DFT results

Formula  Space group  Case  Functional  Remark  Highest optical phonon frequency at Γ [cm^-1]  expt.
Pb$_{2}$OS  P$\bar{4}$m2, No. 115  -  rev-vdW-DF2  without LO-TO splitting  236  -
Na2YTe2F  Cmmm  -  GGA-PBEsol  without LO-TO splitting  332  -
zirconium(IV) silicate  F$\bar{4}$3m, No. 216  -  GGA-PBEsol  without LO-TO splitting  1049  ZrSiO4 (zircon, tetragonal, I41/amd): highest zone-centre phonon = 1008 cm⁻¹ (Raman spectroscopy)
copper diphosphide  P2$_{1}$/c, No. 14  -  r2SCAN meta-GGA  without LO-TO splitting  492  CuP2 (monoclinic, P21/c): highest zone-centre phonon = 496 cm⁻¹ (film, 300 K, Raman)
Hf$_{2}$TiNb$_{4}$N$_{7}$  Imm2, No. 44  -  PET-MAD-S 1.6 (machine-learned potential)  without LO-TO splitting  582  -
L12 La3In  Pm-3m  -2% biaxial strain in the (110) plane  GGA-PBE  without LO-TO splitting  107  -
hcp aluminium  -  -  MACE-MPA-0 (machine-learned potential)  without LO-TO splitting  234  -
MoSe2  -  sheet, +0.5% uniaxial strain in its plane, at right angles to a shortest lattice vector  GFN1-xTB (tight binding)  without LO-TO splitting  302  -
HfVSi4  Amm2  -  SevenNet-0 (machine-learned potential)  without LO-TO splitting  386  -
W2CrO9  P4/mmm  -  PET-OMat-S (machine-learned potential)  without LO-TO splitting  869  -
anatase HfO2  I41/amd  +0.5% biaxial strain in the (001) plane  vdW-DF  without LO-TO splitting  621  unstrained HfO2 (monoclinic, P21/c): highest zone-centre phonon = 774 cm⁻¹ (highest Raman-active mode, Raman spectroscopy)
Cs$_{2}$AuInBr$_{6}$  Fm$\bar{3}$m, No. 225  -  SevenNet-0 (machine-learned potential)  without LO-TO splitting  138  -